Ti3Al (space group I4/mmm) by r2SCAN meta-GGA => formation energy -0.28 eV/atom; vs lab value: Ti3Al (P63/mmc): formation enthalpy = -100 kJ/mol
Na2LaBiTe2S2 (space group P2/m) by OFR2 (remark: doubtful) => electron effective mass m* 0.25 m₀
NbRuRhAl (space group P4mm) by r2SCAN meta-GGA => DOS within ~0.2 eV of EF 0.601 states/eV per atom, Fermi-surface average of vF 4.304 10⁵ m/s, orientationally averaged unscreened plasma frequency 4.853 eV, free-carrier plasma energy in the ab plane 5.047 eV, intraband plasma frequency ωp (E ∥ c) 4.440 eV, direction-averaged ρλ 10.95 10⁻¹⁶ Ω m²
BaRuAs (space group P4/nmm), -1% biaxial strain in the (001) plane by PET-OMat-S (machine-learned potential) => frequency of the lowest Γ-point optical mode (negative values denote imaginary frequencies) 60.56 cm-1
HfNbN2 (space group P63/mmc), on the lattice of HfZrN2 by r2SCAN meta-GGA (remark: doubtful) => DOS within ~0.2 eV of EF 0.600 states/eV per atom
Co2NiCu3Zn3Al3 (space group Cmm2) by GGA-PBEsol => average volume per atom 12.0 Å³ per atom
Au2Cu2InSn (space group I4mm) by DFT-LDA (remark: doubtful: it includes the strain energy of another functional's geometry) => formation energy -0.12 eV/atom
Li3AsO4 (trilithium arsenate) (space group I-42m) by GAM => K0 63 GPa
NbNi (space group P4/nmm) by HSE03 => calculated bandgap 0.00 eV
AlInSe2 (space group P4/mmm) by r2SCAN+SOC => average volume per atom 22.9 Å³ per atom
CaSnN2 (space group I-42d) by SOGGA (remark: doubtful) => one-third of the trace of the high-frequency dielectric tensor 6.521, directionally averaged long-wavelength refractive index 2.554
SiO2 (space group C2221), +3.6% shear strain between [100] and [010] by TASK => calculated bandgap 8.75 eV; vs lab value: unstrained SiO2 (phase not stated): band gap = 9.0 eV (indirect)
Na2CaPbBr6 (space group R3) by GGA-PBEsol => elastic modulus C33 28.46 GPa, elastic modulus C44 9.60 GPa, VRH Poisson's ratio 0.346, speed of sound (longitudinal, polycrystalline) 2.762 km s⁻¹, S-wave velocity of the polycrystalline material 1.341 km s⁻¹, θD from elastic constants 141.8 K
PtZnAg2 (space group P-6m2), on the lattice of PtAuAg2 by SOGGA => ρ × λ parallel to the c axis 15.89 10⁻¹⁶ Ω m²
In2AsSb (space group Pmm2) by GGA-PBEsol (remark: without LO-TO splitting) => highest-frequency Γ mode without LO–TO splitting 212 cm-1
FeGa3 (iron trigallide) (space group P4_2/mnm) by r2SCAN+rVV10 => average volume per atom 15.4 Å³ per atom; vs lab value: volume = 16.07 Å³/atom (diffraction)